DFT results

[PBEsol] Ba3SSe2 (space group P-3m1): lowest q = 0 optical phonon frequency ν_opt (minus sign if imaginary) = 62.27 cm⁻¹, average electronic part of the relative permittivity = 5.345, n_∞ (orientational average) = 2.312, optical anisotropy Δn (n_e − n_o) = -0.003
[LAK] Ti2GaC MAX phase (space group No. 194), +3% biaxial strain in the (11-20) plane: calculated energy gap = 0.0 eV
[r²SCAN+SOC] MgSn3 (space group No. 123): calculated energy gap = 0.0 eV
[r2SCAN] C2I4O2Pt2 (space group C2/c), -2.25% biaxial strain in the (001) plane, other dimensions held (remark: doubtful): hole eff. mass (directional harmonic avg.) = 2.047 m_0
[PET-OMAD-S (machine-learned potential)] Au4Cu3In (space group I4/mmm), +1.6% uniaxial strain along [100]: cell volume per atom = 15 Å³/atom
[LDA] Ti2NiLi5 (space group No. 139), on the lattice of Ti2NiZn5: calculated energy gap = 0.0 eV
[r²SCAN+D3(BJ)] TiSeTe (space group No. 11): average Ti-site bond length (6 nearest neighbors) = 2.656 Å
[MACE-MPA-0 (machine-learned potential)] copper aluminum oxide (CuAlO2) (space group No. 160): cell volume per atom = 12 Å³/atom; vs measured: CuAlO2 (R-3m): volume 10.04 Å³/atom (diffraction)
[HSE06] Ag4In3Sn3 (space group P2/c): formation energy per atom = 0.1 eV per atom
[BLYP] Lu4AlSiNO8 (space group No. 14): electron band mass = 0.45 m_0
[SCAN+rVV10] Ga7N2P5 (space group No. 119), +0.75% uniaxial strain along [001]: calculated smallest valence-to-conduction band gap at the same k-point = 0.627 eV
[MACE-MPA-0 (machine-learned potential)] Al2Ni (space group No. 141): formation energy per atom = -0.4 eV per atom